DFT results

* hexagonal ordered Mo$_{0.5}$W$_{0.5}$N in P$\bar{6}$m2, superlattice with 4/4 periodicity: SevenNet-l3i5 (machine-learned potential) volume 10.4 Å³ per atom
* CsCl-type RuV: r2SCAN volume 13.4 Å³ per atom [experiment: volume = 13.50 Å³/atom (diffraction)]